First-principles data

Formula & Space group & System & Theory & Remark & Result & measured \\
\hline
Mg6ZnS7 & R-3m & - & GGA-PBE & - & lattice constant a 3.683 Å; lattice constant c 63.09 Å; density 2.928 g/cm³; mean distance to the nearest neighbour 2.600 Å & - \\
α-cristobalite SiO2 & P41212 & -1% uniaxial strain along [110] & GGA-PBE & - & lattice constant a 5.068 Å; lattice constant c 7.104 Å; density 2.187 g/cm³; mean distance to the nearest neighbour 1.625 Å; shortest distance from O to its first shell of neighbours 1.625 Å; longest distance from O to its first shell of neighbours 1.625 Å & unstrained SiO2 (cristobalite, tetragonal, P41212): density = 2.3 g/cm³; unstrained SiO2 (α-cristobalite, P41212): a = 4.957, c = 6.89 Å \\
SrTiO3 & R3m & - & GGA-PBE & - & lattice constant a 5.581 Å; lattice constant c 6.860 Å; density 4.939 g/cm³; mean distance to the nearest neighbour 2.058 Å; shortest distance from O to its first shell of neighbours 1.898 Å; longest distance from O to its first shell of neighbours 2.060 Å & SrTiO3 (isometric, Pm-3m): density = 5.13 g/cm³ (single crystal) \\
Mn4Pd7Ge6 & Im-3m & - & GGA-PBE & - & lattice constant a 8.176 Å & - \\
epsilon-Fe & - & +1.5% uniaxial strain along [11-20] & GGA-PBE & doubtful & lattice constant a 2.460 Å; lattice constant c 3.875 Å; density 9.047 g/cm³; mean distance to the nearest neighbour 2.403 Å; shortest distance from Fe to its first shell of neighbours 2.403 Å; longest distance from Fe to its first shell of neighbours 2.495 Å & unstrained Fe (Fe I, Im-3m): density = 7.84 g/cm³ \\
ordered W0.5Mo0.5Si2 & P2 & +3% uniaxial strain along [100] & GGA-PBEsol & - & lattice constant a 4.712 Å; lattice constant b 6.534 Å; lattice constant c 7.913 Å; density 8.019 g/cm³; mean distance to the nearest neighbour 2.547 Å; shortest distance from Si to its first shell of neighbours 2.538 Å & - \\
trigonal Se & P3221 & +0.8% biaxial strain in the (0001) plane & PBE+D3(BJ) & - & lattice constant a 4.090 Å; lattice constant c 5.110 Å; density 5.314 g/cm³; mean distance to the nearest neighbour 2.438 Å; shortest distance from Se to its first shell of neighbours 2.438 Å; longest distance from Se to its first shell of neighbours 2.438 Å & unstrained Se (hexagonal-rhombohedral (grey, metallic), P3121): density = 4.82 g/cm³; unstrained Se (metallic, hexagonal A8, P3121): a = 4.364, c = 4.959 Å (298 K) \\
Mo & - & - & GGA-PBEsol & - & lattice constant a 3.131 Å; density 10.39 g/cm³; mean distance to the nearest neighbour 2.711 Å; shortest distance from Mo to its first shell of neighbours 2.711 Å; longest distance from Mo to its first shell of neighbours 2.711 Å & a = 3.146 Å (X-ray powder camera), density = 10.22 g/cm³ (at STP) \\
TaReS2Te2 & Imm2 & -1.5% biaxial strain in the (010) plane & r²SCAN & - & lattice constant a 6.990 Å; lattice constant b 7.721 Å; lattice constant c 10.13 Å; density 8.338 g/cm³; mean distance to the nearest neighbour 2.503 Å; shortest distance from Ta to its first shell of neighbours 2.353 Å & - \\
In3GaTe4 & I-42m & - & DFT-LDA & - & lattice constant a 8.163 Å; lattice constant c 6.833 Å; density 6.744 g/cm³; mean distance to the nearest neighbour 2.852 Å & - \\
NbO2F & Amm2 & - & GGA-PBEsol & - & lattice constant a 3.915 Å; lattice constant b 7.619 Å; lattice constant c 7.987 Å; density 4.012 g/cm³; mean distance to the nearest neighbour 1.903 Å & NbO2F (Pm-3m): density = 4 g/cm³ \\
Fe2Co3Pt & Cmmm & -1% biaxial strain in the (001) plane & GGA-PBE & - & lattice constant a 4.128 Å; lattice constant b 12.26 Å; lattice constant c 2.887 Å; density 10.99 g/cm³; mean distance to the nearest neighbour 2.447 Å; shortest distance from Co to its first shell of neighbours 2.423 Å & - \\
RbAgMnO3 & Pna21 & - & PBE+U & - & lattice constant a 7.024 Å; lattice constant b 10.75 Å; lattice constant c 5.394 Å & - \\
Ru4Ir & P-3m1 & -0.5% uniaxial strain along [0001] & GGA-PBE & - & lattice constant a 2.731 Å; lattice constant c 21.48 Å; density 14.28 g/cm³; mean distance to the nearest neighbour 2.651 Å; shortest distance from Ir to its first shell of neighbours 2.678 Å; longest distance from Ir to its first shell of neighbours 2.749 Å & - \\
Li2MgMn3O8 & R-3m & +2.4% uniaxial strain along [0001] & GGA-PBEsol & - & lattice constant a 5.685 Å; lattice constant c 14.85 Å; density 3.966 g/cm³; mean distance to the nearest neighbour 1.912 Å; shortest distance from Mn to its first shell of neighbours 1.892 Å; longest distance from Mn to its first shell of neighbours 1.932 Å & - \\
Ta2NbSi6 & C222 & - & GGA-PBE & - & lattice constant a 4.810 Å; lattice constant b 8.335 Å; lattice constant c 6.606 Å; density 7.816 g/cm³; mean distance to the nearest neighbour 2.585 Å; shortest distance from Nb to its first shell of neighbours 2.615 Å & - \\
VTaO4 & I-4m2 & spins ferromagnetic & GGA-PBEsol & - & lattice constant a 3.873 Å; lattice constant c 9.656 Å; density 6.784 g/cm³; mean distance to the nearest neighbour 1.975 Å & - \\
zinc-blende MnN & - & - & GGA-PBEsol & - & lattice constant a 4.206 Å; density 6.153 g/cm³; mean distance to the nearest neighbour 1.821 Å; shortest distance from N to its first shell of neighbours 1.821 Å; longest distance from N to its first shell of neighbours 1.821 Å & - \\
CdI2-type MgCl2 & - & +0.5% biaxial strain in the (0001) plane & r2SCAN+D3(BJ) & - & lattice constant a 3.638 Å; density 2.374 g/cm³; mean distance to the nearest neighbour 2.502 Å; shortest distance from Cl to its first shell of neighbours 2.502 Å; longest distance from Cl to its first shell of neighbours 2.502 Å; strain normal to the (0001) plane -0.294 % & unstrained MgCl2 (P-3m1): a = 3.641, c = 5.927 Å (diffraction); unstrained MgCl2 (hexagonal, R-3m): density = 2.325 g/cm³ (observed) \\
Cu3PS4 & Pm & - & r²SCAN & - & lattice constant a 5.913 Å; lattice constant b 3.945 Å; lattice constant c 5.983 Å; density 4.164 g/cm³; mean distance to the nearest neighbour 2.173 Å; β of the conventional cell 91.35 ° & - \\
CaLu2ZrCu4 & R-3m & +1.5% uniaxial strain along [0001] & GGA-PBE & - & lattice constant a 4.760 Å; lattice constant c 24.25 Å; density 7.701 g/cm³; mean distance to the nearest neighbour 2.843 Å; shortest distance from Zr to its first shell of neighbours 2.789 Å; longest distance from Zr to its first shell of neighbours 2.873 Å & - \\
Ge2SbGaTe5 & P3m1 & -3% biaxial strain in the (0001) plane & rev-vdW-DF2 & - & lattice constant a 4.069 Å; lattice constant c 17.24 Å; density 6.548 g/cm³; mean distance to the nearest neighbour 2.893 Å; shortest distance from Ge to its first shell of neighbours 2.886 Å; longest distance from Ge to its first shell of neighbours 2.987 Å & - \\
ordered VW0.5Mo0.5S4 & Pmm2 & +1.6% biaxial strain in the (010) plane & PBE+D3(BJ) & - & lattice constant a 3.195 Å; lattice constant b 11.70 Å; lattice constant c 5.545 Å; density 5.112 g/cm³; mean distance to the nearest neighbour 2.365 Å; shortest distance from V to its first shell of neighbours 2.350 Å & - \\
ScAlGa2N4 & Pm & - & GGA-PBEsol & - & lattice constant a 5.173 Å; lattice constant b 3.240 Å; lattice constant c 5.642 Å; density 4.696 g/cm³; mean distance to the nearest neighbour 1.929 Å; β of the conventional cell 90.11 ° & - \\